{"formula": "CrMoN2", "sg": "Pmm2", "xc": "SevenNet-0 (machine-learned potential)", "Hill-averaged shear modulus GH [GPa]": 95.17, "Hill Young's modulus EH [GPa]": 261.3, "Poisson's ratio νH in the Hill approximation": 0.373, "vL (polycrystal) [km s⁻¹]": 7.785, "speed of sound (shear waves, polycrystal) [km s⁻¹]": 3.507, "θD from elastic constants [K]": 557.2}
{"formula": "Au3InSn4", "sg": "P-3m1", "case": "-2.25% isotropic strain within the (11-20) plane", "xc": "PBEsol", "N(E) within ~0.4 eV of EF [states/eV per atom]": 0.414, "strain energy per atom [meV atom⁻¹]": 5.365, "half-trace of the in-plane stress tensor (compression negative) [GPa]": -1.622}
{"formula": "rock-salt CsBr", "sg": "Fm-3m", "case": "-3% biaxial strain in the (001) plane", "xc": "r2SCAN", "remark": "without LO-TO splitting", "maximum zone-center phonon frequency (no LO-TO splitting) [cm-1]": 93, "measured": "unstrained CsBr (Pm-3m): highest zone-centre phonon = 76.39 cm⁻¹ (measured phonon dispersion)"}
{"formula": "CdZnO2", "sg": "P3m1", "xc": "MACE-MPA-0 (machine-learned potential)", "cell volume per atom [Å3/atom]": 15}
{"formula": "NbTi3Si8", "sg": "Pmm2", "xc": "PET-OMAD-S (machine-learned potential)", "frequency of the lowest Γ-point optical mode (negative values denote imaginary frequencies) [cm-1]": 105.7}
{"formula": "Fe5CuSe6", "sg": "R-3", "case": "+1.5% isotropic strain within the (0001) plane", "xc": "PBEsol", "net spin moment [μB per atom]": 1.0}
{"formula": "ZnCdTe2", "sg": "P-4m2", "case": "at 1.5 GPa", "xc": "LDA", "theoretical smallest valence-to-conduction band gap at the same k-point [eV]": 0.973}
{"formula": "ReSSe", "sg": "R3m", "xc": "LDA", "N(E) within ~0.2 eV of EF [states/eV per atom]": 0.678, "mean magnitude of the group velocity on the Fermi surface [10⁵ m/s]": 3.583}